Crystal & Symmetry & Case & Method & Cell volume per atom [A^3/atom] & measured \\
\hline
thortveitite (O$_{7}$Sc$_{2}$Si$_{2}$) & C2/m & +3% equibiaxial strain in (100) & rigid-ion Morse (force field) & 12.1 & unstrained O7Sc2Si2 (C2/m): volume = 11.47 Å³/atom (diffraction) \\